Calculated properties

rev-vdW-DF2 gives hexagonal WHfMo2S8 (#187) a D_calc of 5.977 g/cm3, a mean nearest-neighbour distance of 2.446 Å, a cell parameter a of 3.252 Å, a length of lattice vector c of 24.59 Å and a mean distance d_avg of the 6 nearest atoms from the Hf site of 2.494 Å.
GGA-PBE predicts that a nanosheet of ZrSnTe4 has a calculated Eg of 0.00 eV.
r²SCAN predicts that hexagonal Gd2Au2GaP (#187) (remark: doubtful) has a spin polarisation near the Fermi level of 49.35 %.
GGA-PBE predicts that trigonal ordered Cd0.5Zn0.5O (#156) (+1% (0001) biaxial strain) has a mean atomic volume of 14.6 Å^3/atom.
Experimentally, unstrained CdGa2O4 (spinel, Fd-3m) has a density of 6.62 g/cm³ (X-ray density). GGA-PBEsol gives cadmium gallate spinel (+1% (001) biaxial strain) a D_calc of 6.480 g/cm3, a mean nearest-neighbour distance of 2.026 Å, a shortest Ga–neighbor distance in the first coordination shell of 2.006 Å, a maximum distance from Ga to its first-shell neighbors of 2.026 Å and a lattice strain perpendicular to the (001) planes of -1.321 %.
GGA-PBEsol predicts that orthorhombic AgCdInSb2 (#36) has a density of states N(E) averaged over approximately EF ± 0.2 eV of 0.372 states/eV per atom.
PET-MAD-S 1.6 (machine-learned potential) gives orthorhombic GeSi2 (#74) a mean atomic volume of 21.0 Å^3/atom.
Experiment gives BeO (P63mc) a band gap of 10.59 eV (ground-state structure, not zinc-blende). HSE gives zinc-blende beryllium oxide a calculated smallest valence-to-conduction band gap at the same k-point of 9.466 eV.
rev-vdW-DF2 predicts that hexagonal MoSeTe (#187) has a c33 of 49.48 GPa and a c44 of 18.70 GPa.
MACE-MPA-0 (machine-learned potential) gives Sn2FeH6 (Fm-3m) (remark: without LO-TO splitting) a highest phonon wavenumber at q = 0 (without LO–TO splitting) of 1537 cm⁻¹.
GGA-PBEsol gives rhombohedral Ta3MoO6 (#146) (+0.5% uniaxial deformation along [0001]) a calculated Eg of 0.00 eV.
optB86b-vdW predicts that trigonal ordered ReS1.5Se0.5 (#156) has a density of states N(E) averaged over approximately EF ± 0.2 eV of 0.775 states/eV per atom.
GGA-PBE gives cubic Sr6N2BiAs (#225) a ΔEf of -0.87 eV atom⁻¹.
GGA-PBE gives monoclinic PdNi3Ge4 (#6) a ΔEf of -0.29 eV atom⁻¹.
Experiment gives Sn (Fd-3m) a Debye temperature of 210 K (gray, calorimetric, low-temperature limit). Experiment gives Sn (I41/amd) a Vickers hardness of 5 kgf/mm² (typical value), a longitudinal speed of sound of 3380 m/s (293 K) and a transverse speed of sound of 1.67 km/s (293 K, isotropic solid). r²SCAN gives α-Sn (Fd-3m) a calculated Vickers hardness (empirical relation) of 3.816 GPa, a polycrystalline longitudinal sound velocity of 3.704 km/s, a S-wave velocity of the polycrystalline material of 2.129 km/s and an elastic Debye temperature θD of 214.5 K.
As measured, SrSnO3 (Pnma) has a volume of 13.07 Å³/atom (diffraction). PET-MAD-S 1.6 (machine-learned potential) predicts that cubic strontium stannate (#221) has a mean atomic volume of 13.4 Å^3/atom.